First-principles data

At the optPBE-vdW level, Mn<sub>6</sub>Fe<sub>2</sub>Co<sub>3</sub>Ge (manganese iron cobalt germanide) (Amm2) (remark: doubtful: it includes the strain energy of another functional's geometry) shows a ΔE<sub>f</sub> of 0.02 eV per atom. At the MACE-MPA-0 (machine-learned potential) level, Na<sub>5</sub>InO<sub>4</sub> (sodium indium oxide) (Pmmn) shows a ΔE<sub>f</sub> of -1.52 eV per atom. At the DFT-HSE06 level, BaCuAsS<sub>4</sub> (I-4) shows a ΔE<sub>f</sub> of -0.82 eV per atom. At the rev-vdW-DF2 level, As<sub>3</sub>PSe<sub>6</sub> (Cm) shows a ΔE<sub>f</sub> of -0.07 eV per atom. According to r2SCAN+rVV10, the Zr-Ti-Zn compound Zr<sub>5</sub>TiZn<sub>4</sub> (P4/mmm) has a ΔE<sub>f</sub> of -0.24 eV per atom. According to rev-vdW-DF2, a freestanding sheet of Ca<sub>2</sub>SCl<sub>2</sub> (R-3m) (1-layer-thick film) has a ΔE<sub>f</sub> of -2.46 eV per atom. At the DFT-PBEsol level, the Hf-Nb-Pd compound HfNbPd (P4/nmm) shows a ΔE<sub>f</sub> of -0.44 eV per atom. According to rev-vdW-DF2, antimonselite (Sb<sub>2</sub>Se<sub>3</sub>) has a ΔE<sub>f</sub> of -0.27 eV per atom. Experiment gives it a formation enthalpy of -128 kJ/mol, or -0.265 eV per atom (at 298.15 K, by direct synthesis calorimetry). At the MACE-MPA-0+D3(BJ) (machine-learned potential) level, Mg<sub>3</sub>Zn<sub>3</sub>Se<sub>4</sub>O<sub>2</sub> (R32) shows a ΔE<sub>f</sub> of -1.00 eV per atom. At the DFT-r2SCAN level, the La-Nb-Al compound LaNb<sub>2</sub>Al<sub>4</sub> (I4/mmm) shows a ΔE<sub>f</sub> of -0.40 eV per atom. According to DFT-r2SCAN, Fe<sub>2</sub>Co<sub>4</sub>CGe<sub>2</sub> (I4/mmm) (remark: doubtful: it includes the strain energy of another functional's geometry) has a ΔE<sub>f</sub> of 0.17 eV per atom. At the SOGGA level, CoS2O6F2 (P-3) (remark: doubtful: it includes the strain energy of another functional's geometry) shows a ΔE<sub>f</sub> of -1.43 eV per atom. At the DFT-r2SCAN level, Mo<sub>2</sub>AsS<sub>2</sub> (P2<sub>1</sub>/m) shows a ΔE<sub>f</sub> of -0.69 eV per atom. According to r2SCAN+D3(BJ), a freestanding sheet of YInSe<sub>3</sub> (yttrium indium selenide) (R3m) (1-layer-thick film) has a ΔE<sub>f</sub> of -1.35 eV per atom. According to SevenNet-0+D3(BJ) (machine-learned potential), HfTiB<sub>4</sub> (hafnium titanium boride) (I-4m2) has a ΔE<sub>f</sub> of -1.07 eV per atom. According to DFT-r2SCAN, Sc2TeSe (R-3m) has a ΔE<sub>f</sub> of -1.57 eV per atom.